Simulation summary

Within r²SCAN, a free-standing 2D crystal of TaTeSe (remark: without LO-TO splitting) is found to have a highest phonon wavenumber at q = 0 (without LO–TO splitting) of 232 cm-1.
A free-standing 2D crystal of TiS2 (keeping the TiSe2 lattice) was studied in PET-MAD-S 1.6 (machine-learned potential) (remark: without LO-TO splitting), where its highest phonon wavenumber at q = 0 (without LO–TO splitting) equals 349 cm-1.
ordered CdS0.5Se0.5 in P-4m2 (+3% biaxial strain in (001), no Poisson relaxation) was studied in PET-OMat-S (machine-learned potential) (remark: without LO-TO splitting), where its highest phonon wavenumber at q = 0 (without LO–TO splitting) equals 211 cm-1.
Within PBEsol, Pd2Ru3Ge2Si3 in Cmmm (remark: without LO-TO splitting) is found to have a highest phonon wavenumber at q = 0 (without LO–TO splitting) of 318 cm-1.
Ni2PCl in P-4m2 (+3% biaxial strain in the (001) plane, other dimensions held) was studied in PBE (remark: without LO-TO splitting), where its highest phonon wavenumber at q = 0 (without LO–TO splitting) equals 449 cm-1.
4H-Ge in P63/mmc ([1-100], [11-20] shear strain component = +5.4%) was studied in PBE (remark: without LO-TO splitting), where its highest phonon wavenumber at q = 0 (without LO–TO splitting) equals 278 cm-1. Measurements on unstrained Ge (diamond type, Fd-3m) find a highest zone-centre phonon of 301 cm⁻¹ (Raman scattering).
Ca2NH in P-3m1 (-3% [0001] uniaxial strain) was studied in PBEsol (remark: without LO-TO splitting), where its highest phonon wavenumber at q = 0 (without LO–TO splitting) equals 809 cm-1.
Within PET-OMat-S+D3(BJ) (machine-learned potential), Li4SiCS6 in C2 (remark: without LO-TO splitting) is found to have a highest phonon wavenumber at q = 0 (without LO–TO splitting) of 973 cm-1.
Within PBEsol+D3, trigonal Se in P3221 (-0.8% biaxial strain in the (0001) plane) (remark: without LO-TO splitting) is found to have a highest phonon wavenumber at q = 0 (without LO–TO splitting) of 200 cm-1. In experiments on unstrained Se (trigonal, P3121), the highest zone-centre phonon is 233 cm⁻¹ (vibrational spectroscopy).
ScGaN2 in P3m1 (on the lattice of InGaN2) was studied in PBEsol (remark: without LO-TO splitting), where its highest phonon wavenumber at q = 0 (without LO–TO splitting) equals 587 cm-1.
Within MACE-MPA-0 (machine-learned potential), TaTiMo2 in Cmm2 (remark: without LO-TO splitting) is found to have a highest phonon wavenumber at q = 0 (without LO–TO splitting) of 211 cm-1.
Mo2WReS8 in P-6m2 was studied in GFN1-xTB (tight binding) (remark: doubtful: it relaxed to a cell whose proportions differ from the given one's by over 8%; without LO-TO splitting), where its highest phonon wavenumber at q = 0 (without LO–TO splitting) equals 437 cm-1.
Cd2SeTe in P-4m2 was studied in MACE-MPA-0 (machine-learned potential) (remark: without LO-TO splitting), where its highest phonon wavenumber at q = 0 (without LO–TO splitting) equals 148 cm-1.
Zn3SSeTe in P3m1 was studied in Stillinger-Weber (force field) (remark: without LO-TO splitting), where its highest phonon wavenumber at q = 0 (without LO–TO splitting) equals 422 cm-1.
Within SevenNet-l3i5 (machine-learned potential), PtHfSi in F-43m (remark: without LO-TO splitting) is found to have a highest phonon wavenumber at q = 0 (without LO–TO splitting) of 232 cm-1.
Within MACE-MPA-0 (machine-learned potential), YLaN2 in P4/mmm (remark: without LO-TO splitting) is found to have a highest phonon wavenumber at q = 0 (without LO–TO splitting) of 349 cm-1.